Computed values

| compound | symmetry | system | method | volume [Å³ per atom] | expt. |
|---|---|---|---|---|---|
| Au₂ZnGeTe₄ | I-42m | - | r2SCAN | 30 | - |
| CaMnRhAs₂ | F222 | - | PET-OMat-S (machine-learned potential) | 18 | - |
| Ca₂BN₂Cl | R-3m | - | PBEsol | 17 | Ca2BN2Cl (Pnma): volume 16.94 Å³/atom (diffraction) |
| ScPt₂Ni | P4/mmm | - | PBEsol | 14 | - |
| RuPt₃ | Pmmm | - | LDA | 14 | - |
| Nb₃WO₈ | Pm-3m | +0.8% strain applied along the [111] axis | LDA | 10 | - |
| Ag₂HgGeS₂Te₂ | C2 | - | PBEsol | 26 | - |
| Pb₂SnSSe₂ | I4mm | - | PBEsol | 27 | - |